Simulation summary

r²SCAN run on Zr₅GaSn₃ [P6₃/mcm] finished: average volume per atom = 21.4 Å^3/atom; vs observed: volume 21.21 Å³/atom (diffraction)
r²SCAN run on Zr₂CuSi [P2₁/m] finished: average volume per atom = 17.8 Å^3/atom
r2SCAN+rVV10 run on Ba₅Bi₂O₂ [C2/m] finished: average volume per atom = 34.2 Å^3/atom
r²SCAN run on monoclinic Gd₂MoO₆ finished: average volume per atom = 13.2 Å^3/atom
r²SCAN run on KO₃ [I4/mcm] finished: average volume per atom = 16.4 Å^3/atom; vs observed: volume 16.64 Å³/atom (253 K, diffraction)
r²SCAN run on ThNi₂Ge₂ [I4/mmm] finished: average volume per atom = 16.8 Å^3/atom
r2SCAN+U run on B-phase VO₂ finished: average volume per atom = 11.4 Å^3/atom; vs observed: volume 11.42 Å³/atom (diffraction)
r²SCAN run on L12 Ni3Pt [Pm-3m] finished: average volume per atom = 11.9 Å^3/atom
HSE run on Ti2VO4 [Cc] finished: average volume per atom = 11.4 Å^3/atom
r2SCAN+rVV10 run on KMn₃S₆ [P-3m1] finished: average volume per atom = 18.8 Å^3/atom
r²SCAN run on SrLu2O4 [Pnma] finished: average volume per atom = 13.9 Å^3/atom
HSE run on YCrTeO₆ [P-31c] finished: average volume per atom = 12.2 Å^3/atom
r2SCANh run on Bi2NiO6 [P42/mnm] finished: average volume per atom = 12.4 Å^3/atom
GGA-PBEsol run on MgGa [I4₁/a] finished: average volume per atom = 18.9 Å^3/atom; vs observed: volume 19.16 Å³/atom (diffraction)
r2SCAN+rVV10 run on Pr₅Ru₂O₁₂ [C2/m] finished: average volume per atom = 14.7 Å^3/atom
r2SCAN+rVV10 run on Al₂Se₃ [Cc] finished: average volume per atom = 24.8 Å^3/atom; vs observed: volume 24.63 Å³/atom (diffraction)
r²SCAN run on Ga₂AlN₃ [Imm2] finished: average volume per atom = 11.1 Å^3/atom
r²SCAN run on C15 Laves phase BaRh₂ finished: average volume per atom = 20.2 Å^3/atom
r²SCAN run on MgSiO3 [P-1] finished: average volume per atom = 10.4 Å^3/atom; vs observed: MgSiO3 (Pbca): volume 10.41 Å³/atom (diffraction)
r2SCAN+U run on Fe₄Ti₂O₉ [P1] finished: average volume per atom = 10.5 Å^3/atom
r²SCAN run on AlSiCN [Pmc21] finished: average volume per atom = 10.4 Å^3/atom
r²SCAN run on VMnCoGa [P-43m] finished: average volume per atom = 12.3 Å^3/atom
HSE run on ordered ZnSnSb₀.₅P₁.₅ [C2] finished: average volume per atom = 24.7 Å^3/atom
r²SCAN run on CaLaMgSbO₆ [P2₁], spin-restricted finished: average volume per atom = 12.3 Å^3/atom
r²SCAN run on TiRu5Si4 [P4/mmm] finished: average volume per atom = 12.8 Å^3/atom
r²SCAN run on Ca₃GaAs₃ [Pnma] finished: average volume per atom = 24.5 Å^3/atom
r2SCAN+rVV10 run on diamond-cubic Ge [Fd-3m] finished: average volume per atom = 22.6 Å^3/atom; vs observed: volume 22.63 Å³/atom (diffraction)
r²SCAN run on TiMo₇ [Im-3m] finished: average volume per atom = 15.6 Å^3/atom
r2SCAN+rVV10 run on Rb₂Cd₃SnAs₄ [Cm] finished: average volume per atom = 28.8 Å^3/atom
r²SCAN run on BaMg5Hg2 [Immm] finished: average volume per atom = 26.3 Å^3/atom
r²SCAN run on BeGeP₂ [I-42d] finished: average volume per atom = 17.5 Å^3/atom
r²SCAN run on cubic perovskite SrFeO₃ finished: average volume per atom = 11.2 Å^3/atom